Calculated properties

- In2CoLi (space group No. 225): r²SCAN total magnetic moment per atom 0.0 μB per atom
- defect stannite Ga2ZnSe4: HSEsol formation energy per atom -0.8 eV per atom
- Al7Zr6B16 (space group No. 164): r²SCAN theoretical E_g 0.0 eV
- ZrF4 (space group No. 14): r²SCAN mean atomic volume 12 Å^3/atom; vs experimental value: ZrF4 (P42/m): volume = 12.04 Å³/atom (293 K, diffraction)